SiGe [P3m1] by DFT-LDA → elastic tensor component C$_{33}$ 194.0 GPa, elastic tensor component C$_{44}$ 43.46 GPa, Poisson's ratio from the Hill-averaged bulk and shear moduli 0.243, Vickers hardness (empirical model) 8.032 GPa, v$_L$ (polycrystal) 6.256 km/s, transverse sound velocity v$_t$ of the polycrystalline aggregate 3.647 km/s
SnPbGe$_2$ (tin lead germanide) [P$\bar{4}$m2] by DFT (PBEsol) → elastic tensor component C$_{33}$ 68.44 GPa, elastic tensor component C$_{44}$ 30.77 GPa
silver hydrogen fluoride (AgHF$_2$) [R$\bar{3}$m] by DFT (PBEsol) → elastic tensor component C$_{33}$ 69.86 GPa, elastic tensor component C$_{44}$ 3.77 GPa
2H-tungsten disulphide [P6$_3$/mmc] by GFN1-xTB (tight binding) (remark: doubtful: it relaxed to a cell whose proportions differ from the given one's by over 8%) → elastic tensor component C$_{33}$ 81.85 GPa, elastic tensor component C$_{44}$ 12.38 GPa, Poisson's ratio from the Hill-averaged bulk and shear moduli 0.257
YGaN2 [P3m1] by DFT (PBE) → elastic tensor component C$_{33}$ 173.7 GPa, elastic tensor component C$_{44}$ 31.21 GPa, Poisson's ratio from the Hill-averaged bulk and shear moduli 0.357, v$_L$ (polycrystal) 5.740 km/s, transverse sound velocity v$_t$ of the polycrystalline aggregate 2.710 km/s, θ$_D$^el 367.0 K
wurtzite cadmium telluride [P6$_3$mc] by DFT (PBE) → elastic tensor component C$_{33}$ 62.37 GPa, elastic tensor component C$_{44}$ 10.90 GPa, Poisson's ratio from the Hill-averaged bulk and shear moduli 0.336, v$_L$ (polycrystal) 3.083 km/s, transverse sound velocity v$_t$ of the polycrystalline aggregate 1.534 km/s, θ$_D$^el 154.8 K; vs experiment: CdTe (F-43m): Debye temperature = 162 K; CdTe (zincblende, F-43m): Poisson's ratio = 0.41, longitudinal speed of sound = 3.35 km/s, transverse speed of sound = 1.7 km/s (300 K)
ferroelectric LN [R3c] by r2SCAN meta-GGA → elastic tensor component C$_{33}$ 240.8 GPa, elastic tensor component C$_{44}$ 59.28 GPa, Poisson's ratio from the Hill-averaged bulk and shear moduli 0.258, v$_L$ (polycrystal) 6.666 km/s, transverse sound velocity v$_t$ of the polycrystalline aggregate 3.807 km/s, θ$_D$^el 573.6 K; vs experiment: C33 = 242.4 GPa (single crystal), C44 = 60 GPa (trigonal, 298 K), Poisson's ratio = 0.25, longitudinal speed of sound = 6.6 km/s (single crystal), transverse speed of sound = 3600 m/s (single crystal, quasi-shear wave, about 5 deg from Z axis in Y-Z plane), Debye temperature = 503 K
ScAsSe$_2$Te [R3m] by PBE+D3(BJ) → elastic tensor component C$_{33}$ 67.12 GPa, elastic tensor component C$_{44}$ 37.06 GPa, Poisson's ratio from the Hill-averaged bulk and shear moduli 0.218
Ga$_3$As$_2$P [P3m1] by DFT (PBEsol) → elastic tensor component C$_{33}$ 153.2 GPa, elastic tensor component C$_{44}$ 41.10 GPa, Poisson's ratio from the Hill-averaged bulk and shear moduli 0.240, Vickers hardness (empirical model) 6.994 GPa, v$_L$ (polycrystal) 5.229 km/s, transverse sound velocity v$_t$ of the polycrystalline aggregate 3.057 km/s
CaCd2P2 [P-3m1] by DFT (PBE) → elastic tensor component C$_{33}$ 89.59 GPa, elastic tensor component C$_{44}$ 31.56 GPa, Poisson's ratio from the Hill-averaged bulk and shear moduli 0.247, v$_L$ (polycrystal) 4.658 km/s, transverse sound velocity v$_t$ of the polycrystalline aggregate 2.700 km/s, θ$_D$^el 314.6 K
6H-silicon carbide by GFN1-xTB (tight binding) → elastic tensor component C$_{33}$ 450.3 GPa, elastic tensor component C$_{44}$ 116.3 GPa, Poisson's ratio from the Hill-averaged bulk and shear moduli 0.228, Vickers hardness (empirical model) 20.49 GPa, v$_L$ (polycrystal) 11.43 km/s, transverse sound velocity v$_t$ of the polycrystalline aggregate 6.783 km/s; vs experiment: C33 = 553 GPa (6-layer polytype, single crystal, 300 K), C44 = 163 GPa (6H), Poisson's ratio = 0.17 (6H), Knoop hardness = 2480 kgf/mm², or 24.32 GPa (6H), longitudinal speed of sound = 13300 m/s, or 13.3 km/s (6H, 300 K, ultrasonic resonance); SiC (phase not stated): transverse speed of sound = 7600 m/s (ceramic, 1.8% porosity)
wurtzite cadmium sulphide [P6$_3$mc] by LAK → elastic tensor component C$_{33}$ 91.10 GPa, elastic tensor component C$_{44}$ 16.19 GPa, Poisson's ratio from the Hill-averaged bulk and shear moduli 0.361, v$_L$ (polycrystal) 4.258 km/s, transverse sound velocity v$_t$ of the polycrystalline aggregate 1.986 km/s, θ$_D$^el 223.0 K; vs experiment: C33 = 93.8 GPa (hexagonal, single crystal, constant electric field), C44 = 14.6 GPa (wurtzite), Poisson's ratio = 0.38 (hexagonal, polycrystal, 293 K), longitudinal speed of sound = 4.47 km/s, transverse speed of sound = 1800 m/s, or 1.8 km/s (hexagonal, class 6mm, piezoelectrically stiffened shear mode v4D), Debye temperature = 215 K (wurtzite, calorimetric, low-temperature limit)